HSE06 hybrid DFT predicts that beryllium orthovanadate (space group P-4) has a computed minimum direct energy gap of 4.82 eV. HSE06 hybrid DFT predicts that silver arsenate (space group Pmn2<sub>1</sub>) has a computed minimum direct energy gap of 1.57 eV, a ρ<sub>calc</sub> of 6.14 g/cm³ and an energy above the convex hull of competing phases of 8 meV atom⁻¹. In experiments on Ag3AsO4 (P-43n), the band gap is 1.6 eV (powder). In experiments on Ag3AsO4 (phase not stated), the density is 6.657 g/cm³ (298 K, cubic). r2SCAN+rVV10 predicts that NaTlSe (space group P3m1) has a computed minimum direct energy gap of 1.71 eV. r2SCAN+rVV10 predicts that KAl(CN<sub>2</sub>)<sub>2</sub> (space group Pnma) has a computed minimum direct energy gap of 4.18 eV. HSEsol gives K3(O2)I (space group P4/mmm) a computed minimum direct energy gap of 3.21 eV, a ρ<sub>calc</sub> of 2.88 g/cm³ and an energy above the convex hull of competing phases of 68 meV atom⁻¹. HSE06 hybrid DFT predicts that Cu3TaTe3Se (space group R3m) has a computed minimum direct energy gap of 2.39 eV. HSE06 hybrid DFT predicts that Ga<sub>2</sub>GeB<sub>2</sub>O<sub>8</sub> (space group P2<sub>1</sub>/c) has a computed minimum direct energy gap of 5.89 eV. r2SCAN meta-GGA predicts that LiNbO3-type zinc metastannate has a computed minimum direct energy gap of 2.00 eV. Experimentally, it has a band gap of 3.4 eV. HSE06+D3 predicts that IrSiTe<sub>3</sub> (space group R-3) has a computed minimum direct energy gap of 1.25 eV, a ρ<sub>calc</sub> of 8.26 g/cm³ and an energy above the convex hull of competing phases of 122 meV atom⁻¹. HSE06 hybrid DFT predicts that Mg<sub>6</sub>GeO<sub>8</sub> (space group Fm-3m) has a computed minimum direct energy gap of 6.23 eV, a ρ<sub>calc</sub> of 3.91 g/cm³ and an energy above the convex hull of competing phases of 10 meV atom⁻¹. HSE06 hybrid DFT predicts that α-MnTe (space group P63/mmc) has a computed minimum direct energy gap of 2.14 eV and a computed band gap with SOC of 1.07 eV. As measured, it has a smallest direct gap of 1.3 eV (NiAs type, approximate) and a band gap of 1.3 eV (NiAs type, bulk crystal). HSE06 hybrid DFT gives bismuth pyrotitanate (space group Ima2) a computed minimum direct energy gap of 3.97 eV. When Bi2Ti2O7 (pyrochlore, Fd-3m) is measured, the band gap is 2.8 eV (approximate). HSE06 hybrid DFT predicts that BaLa<sub>2</sub>Au<sub>2</sub>ZnSb<sub>4</sub> (space group I-42d) has a computed minimum direct energy gap of 0.26 eV. HSE06 hybrid DFT predicts that Hf<sub>2</sub>Co<sub>2</sub>SnTe (space group P-4m2) has a computed minimum direct energy gap of 1.34 eV. HSE06 hybrid DFT predicts that PbThTeO<sub>6</sub> (space group P2<sub>1</sub>2<sub>1</sub>2<sub>1</sub>) has a computed minimum direct energy gap of 4.30 eV. HSE06+D3 gives KAg2As (space group I41/amd) a computed minimum direct energy gap of 0.78 eV, a computed band gap with SOC of 0.71 eV, a ρ<sub>calc</sub> of 4.46 g/cm³ and an energy above the convex hull of competing phases of 271 meV atom⁻¹.